Calculated properties

Crystal; Space group; Case; Method; V/N [Å^3/atom]; experiment
MgInAlSe4; I-4; -; DFT (r2SCAN); 27.5; -
ScBiO4; P2/c; -; SevenNet-l3i5+D3(BJ) (machine-learned potential); 12.8; -
rock-salt SnTe; Fm-3m; -1% biaxial strain in the (111) plane; DFT-PBEsol; 30.5; unstrained SnTe (Fm-3m): volume = 31.45 Å³/atom (diffraction)
AgYO2; P6_3/mmc; -; DFT (r2SCAN); 14.2; -